Simulation summary

Calculations on TiTaC2 (R-3m) with PBEsol yield a N(E) within ~0.2 eV of EF of 0.295 states/eV per atom and an average Fermi velocity of 6.799 10⁵ m/s. With PBEsol, we obtain for ordered BiTe0.25Se0.75 (R-3m) (+2% equibiaxial strain in (0001), other strain components zero) a N(E) within ~0.2 eV of EF of 0.557 states/eV per atom, a ΔE vs. the undeformed cell of 11.01 meV atom⁻¹ and a mean in-plane stress (negative in compression) of 2.991 GPa. Calculations on AlTaO4 (Pc) with MACE-MPA-0 (machine-learned potential) (remark: doubtful: it relaxed to a cell whose proportions differ from the given one's by over 8%) yield an atomic volume of 10 Å3/atom. As measured, AlTaO4 (C2/m) has a volume of 11.73 Å³/atom (diffraction). With PET-OMat-S (machine-learned potential), we obtain for La2AuCoSb4 (P-4m2) an arithmetic mean of the Voigt and Reuss shear moduli of 29.02 GPa, a VRH Young's modulus of 75.49 GPa, a C11 of 104.2 GPa, a C12 of 40.62 GPa, a C13 of 50.30 GPa and a C33 of 79.39 GPa. Calculations on scrutinyite-type SnO2 ((010) biaxial strain, ε = -2%) with PBEsol yield a ΔE vs. the undeformed cell of 9.527 meV atom⁻¹ and a mean in-plane stress (negative in compression) of -6.108 GPa. Calculations on Sr2GaAl2Ge (Pmm2) (+1.5% equibiaxial strain in (100), other strain components zero) with PET-OMat-S (machine-learned potential) yield a ΔE vs. the undeformed cell of 3.693 meV atom⁻¹ and a mean in-plane stress (negative in compression) of 1.459 GPa. Calculations on CdZn2O3 (Imm2) with r²SCAN yield an atomic volume of 13 Å3/atom. Calculations on AlGaP2 (P-4m2) with LDA (remark: without LO-TO splitting) yield a top zone-centre optical mode of 447 cm⁻¹. Calculations on LiAlZr2O6 (Pmm2) with rigid-ion Morse (force field) yield a wavenumber of the lowest-lying optical phonon at the Brillouin zone centre (negative if imaginary) of -295.4 cm⁻¹. Calculations on HfZrGe2O8 (C222) (on the lattice of HfZrTi2O8) with r²SCAN yield an electron effective mass m* of 0.55 m_0. Calculations on Fe9MnPtPd (Pm) with PET-OMat-S (machine-learned potential) yield an arithmetic mean of the Voigt and Reuss shear moduli of 55.44 GPa, a VRH Young's modulus of 148.0 GPa, a νH of 0.335, a longitudinal wave speed cL in a polycrystal of 4.831 km s⁻¹, a polycrystalline shear wave velocity of 2.406 km s⁻¹ and a Debye temperature from elastic wave velocities of 347.1 K. Calculations on CoFe3 (P4/mmm) with PBE yield a density of 8.146 g cm⁻³, a nearest-neighbor distance averaged over all atoms of 2.466 Å, a unit-cell parameter a of 4.032 Å, a c of 2.840 Å and a mean distance d_avg of the 8 nearest atoms from the Co site of 2.466 Å.